DFT results

YFeIrSi₂ in #119 by N12 => computed bandgap 0.0 eV
La₂Y₃(112̄0) slab in #166, 7.2 Å slab by HSE06 => computed bandgap 0.0 eV
MgSbSe₂Br(010) slab in #12, 7.9 Å slab by r2SCAN => computed bandgap 2.0 eV
Cu3Al in P63/mmc, (10-10) surface, 8.9 Å film by HSE12s => computed bandgap 0.0 eV
Mn2Sn3O8 in C2/m by HSE12s => computed bandgap 2.6 eV
CaLaRh₂Sn₄ in #2 by PBEsol => computed bandgap 0.0 eV
Si in C2/m, (100) surface, 12.0 Å film, hydrogen-capped by LDA => computed bandgap 0.9 eV [measured: bulk Si (diamond cubic, Fd-3m): band gap 1.17 eV (0 K, literature experimental gap versus temperature)]
Si7C in I-42m, (100) surface, 10.3 Å film by HSE06 => computed bandgap 0.5 eV